Calculated properties

| compound | space group | system | method | remark | result | observed |
|---|---|---|---|---|---|---|
| tetragonal BaO2 | I4/mmm | -0.75% uniaxial strain along [110] | DFT-HSE06 | - | calculated lowest direct band-gap energy E_dir 3.805 eV; strain-induced change in total energy 0.351 meV per atom; uniaxial stress (tension positive) -0.964 GPa | - |
| Ir3RhCu | Cm | - | DFT-r2SCAN | - | calculated bandgap 0.00 eV | - |
| Al2SSe2 | I41md | - | r2SCAN+D4 | doubtful: it includes the strain energy of another functional's geometry | formation energy per atom -1.05 eV atom⁻¹ | - |
| chalcopyrite CuGaTe2 | I-42d | - | DFT-r2SCAN | - | K_0 54 GPa | bulk modulus 51.5 GPa (from speeds of sound) |
| Ti2GeC | R-3m | - | DFT-PBEsol | - | resistivity ρ at 300 K 25.9 micro-ohm cm | Ti2GeC (MAX phase): resistivity 30 μΩ cm (300 K, residual resistivity ratio 3.2) |
| Mg3Zr2TiPd6 | Immm | - | PET-MAD-S 1.6 (machine-learned potential) | - | K_0 112 GPa | - |
| Au4Ag2ZnCd | I4/mmm | +1% axial strain in the [110] direction | PET-MAD-S 1.6 (machine-learned potential) | - | average volume per atom 17.5 A^3/atom | - |
| MnCdSe2 | R-3m | - | DFT-PBEsol | - | formation energy per atom -0.27 eV atom⁻¹ | - |